Simulation summary

With PBEsol on HSE06 bands+SOC, we obtain for r-BN (R3m) an electron mobility at 300 K (mean over directions) of 258.5 cm²/(V s), an electron mobility at 300 K (in the basal plane) of 304.9 cm²/(V s), an electron mobility at 300 K (along c) of 165.7 cm²/(V s), a hole mobility at 300 K (mean over directions) of 144.3 cm²/(V s), a hole mobility at 300 K (in the basal plane) of 202.8 cm²/(V s) and a hole mobility at 300 K (along c) of 27.49 cm²/(V s). When BN (F-43m) is measured, the electron mobility is 825 cm²/(V s) (295 K, Hall mobility, Hall effect). When BN (cubic, F-43m) is measured, the electron mobility is 200 cm²/(V s) (300 K), the hole mobility is 500 cm²/(V s) (300 K) and the hole mobility is 500 cm²/(V s) (5e+18 carriers per cm³, Hall mobility, p-type). When BN (zincblende, F-43m) is measured, the electron mobility is 200 cm²/(V s) (n-type, highest achieved, donor density 6e16 cm-3).